Formula  Space group  System  Functional  Volume [Å³ per atom]  measured
Mn3Fe2IrSi6  #12  -  r2SCAN-L  11.0  -
ScV2  #191  -  hybrid DFT (HSE06)  16.2  -
metallic silver  #229  at 10 GPa  AM05  15.8  Ag (Fm-3m) at ambient pressure: volume 17.06 Å³/atom (diffraction)
UCoSn5  #123  -  DFT-PBEsol  21.8  -
Sn4SSe3  C2/m  -2.4% uniaxial strain along [001]  SCAN  26.2  -
HgScAlSe2Te2  #5  -  DFT-PBEsol  29.9  -
Fe2Pt3Co2  #12  -  DFT-PBEsol  12.9  -
In4BP5  I-4m2  -  SCAN+rVV10  22.2  -
MgZnO2  #6  -  rigid-ion Morse (force field)  11.8  -
SrB2PtO6  #148  -  BEEF-vdW  12.0  -
W6Ni7  #166  +0.5% biaxial strain in the (0001) plane  DFT-PBEsol  12.7  -
BaSrMg2Si2  #99  -2.4% uniaxial strain along [100]  MACE-MPA-0 (machine-learned potential)  27.0  -
Sc2O3  Pbca  +2.4% biaxial strain in the (100) plane  hybrid DFT (HSE06)  11.8  unstrained Sc2O3 (Ia-3): volume 11.96 Å³/atom (diffraction)
In3B2AsSb4  #44  -  DFT-PBEsol  25.9  -
Cd4Hg3S2Se5  R3m  -  PET-OMat-S (machine-learned potential)  23.3  -
In3GaTe3Se  #8  +1.5% uniaxial strain along [010]  DFT (r2SCAN)  28.1  -